First-principles data

According to PBEsol+U, YFeO<sub>3</sub> (Pm-3m, #221) has a N(E) within ~0.2 eV of E<sub>F</sub> of 0.157 states/eV per atom, a spin polarization near the Fermi level of 0.01 % and a maximum spin magnetic moment on a single atom of 4.319 Bohr magnetons.
At the PBE level, Sc<sub>2</sub>InGaO<sub>6</sub> (R3, #146) (uniaxially strained by -2% along [0001]) shows an electron band mass of 0.39 m0.
At the r2SCAN level, HfMoN<sub>2</sub> (P-3m1, #164) (+0.8% isotropic strain within the (11-20) plane) shows a lattice parameter a of 2.972 Å, a unit cell dimension c of 5.798 Å, a crystallographic density D<sub>x</sub> of 11.40 g/cm^3, a mean nearest-neighbour (NN) spacing of 2.237 Å, a shortest Hf–neighbor distance in the first coordination shell of 2.249 Å and a maximum distance from Hf to its first-shell neighbors of 2.252 Å.
At the PET-OMAD-S (machine-learned potential) level, Ge<sub>2</sub>Si<sub>4</sub>C (Cm, #8) (-1% isotropic strain within the (010) plane) shows an elastic strain energy of 2.241 meV per atom and an average in-plane stress (tensile positive) of -2.111 GPa.
At the PBE level, κ-Fe3AlC (Pm-3m) (+0.75% uniaxial strain along [001]) shows a net spin moment of 0.6 μ_B/atom.
According to TPSS, Pb<sub>2</sub>ZrSnO<sub>6</sub> (P4/mmm, #123) (under 4 GPa pressure) has a calculated E<sub>g</sub>^dir of 2.498 eV.
According to PBE, NaZnCO<sub>3</sub>F (P-6m2, #187) (remark: doubtful) has a hole effective mass (harmonic mean over directions) of 2.442 m0.
According to PBE, AlTaO4 (C2/m) (+3% uniaxial strain along [010]) has a maximum distance from Al to its first-shell neighbors of 2.009 Å and an average transverse strain of -0.717 %.
According to PBE+D3(BJ), a sheet of GaTeCl has a calculated E<sub>gap</sub> of 2.3 eV.
At the HSE06@PBE level, Na<sub>2</sub>LiF<sub>3</sub> (P-3m1, #164) (-2% isotropic strain within the (0001) plane) shows a calculated E<sub>g</sub>^dir of 8.884 eV.
At the PBEsol level, SiO<sub>2</sub> (Ima2, #46) (+2.25% isotropic strain within the (100) plane) (remark: doubtful) shows a hole effective mass (harmonic mean over directions) of 3.673 m0.
According to PBEsol, BaSi (Cmcm, #63) (under 1 GPa pressure) has an atomic volume of 30 Å3/atom. Experiment gives BaSi (Cmcm) at ambient pressure a volume of 30.97 Å³/atom (diffraction).
According to HSE06@PBE, BaBr2 (P-62m) (on the lattice of BaCl2) has a calculated E<sub>gap</sub> of 4.6 eV.
At the PBE level, tetragonal CaTiO<sub>3</sub> (I4/mcm, #140) (uniaxially strained by +2.25% along [100]) shows an atomic volume of 12 Å3/atom. In the lab, unstrained CaTiO3 (I4/mcm) shows a volume of 11.76 Å³/atom (298 K, diffraction).
At the PET-OMat-S (machine-learned potential) level, Cd<sub>2</sub>HgTe<sub>3</sub> (I-4m2, #119) shows an atomic volume of 37 Å3/atom.
According to r2SCAN, hcp Li ([11-20]–[1-100] shear strain: +5.4%) has a minimum optical phonon frequency ω<sub>min</sub> at the Γ point (imaginary modes negative) of 105.4 1/cm.
At the PBEsol level, TiWO<sub>5</sub> (Pmn2<sub>1</sub>, #31) ([100]–[001] shear strain: +3.6%) shows a mean nearest-neighbour (NN) spacing of 1.806 Å, a shortest Ti–neighbor distance in the first coordination shell of 1.698 Å and a maximum distance from Ti to its first-shell neighbors of 1.698 Å.
According to LDA, an ultrathin sheet of GeBi<sub>2</sub>SeTe<sub>3</sub> has a calculated E<sub>gap</sub> of 0.8 eV.
At the PBEsol level, B2 MgLu (Pm-3m) shows a N(E) within ~0.2 eV of E<sub>F</sub> of 1.119 states/eV per atom, an avg. Fermi velocity v<sub>F</sub> of 3.592 10⁵ m/s, a direction-averaged ω<sub>p</sub> of 4.671 eV and a ρ × λ (directional average) of 10.14 10⁻¹⁶ Ω m².
According to MACE-MPA-0 (machine-learned potential), MgAl (R-3m, #166) has an elastic tensor component C<sub>44</sub> of 27.84 GPa, a Poisson's ratio (Voigt–Reuss–Hill average) of 0.307, an isotropic aggregate V<sub>P</sub> of 6.300 km/s, a polycrystalline transverse sound velocity of 3.321 km/s and a Debye temperature from elastic constants of 410.4 K.
According to PBEsol, an ultrathin sheet of TaSe<sub>2</sub> (cell parameters taken from TaS<sub>2</sub>) has an E<sub>vac</sub> − E<sub>F</sub> of 4.8 eV.
At the rev-vdW-DF2 level, Ru<sub>3</sub>Ni (Pmmm, #47) (under 7.5 GPa pressure) shows a calculated E<sub>gap</sub> of 0.0 eV.
According to PBE, Hf<sub>2</sub>MoN<sub>3</sub> (P-3m1, #164) has a crystallographic density D<sub>x</sub> of 12.25 g/cm^3, a mean nearest-neighbour (NN) spacing of 2.220 Å, a lattice parameter a of 3.197 Å, a unit cell dimension c of 7.579 Å and a ⟨d<sub>NN</sub>⟩ (Mo site, 6-fold coordination) of 2.227 Å.
At the PBE level, ordered Ga<sub>0.5</sub>Al<sub>0.5</sub>As (P3m1, #156) shows a B<sub>0</sub> of 64 GPa.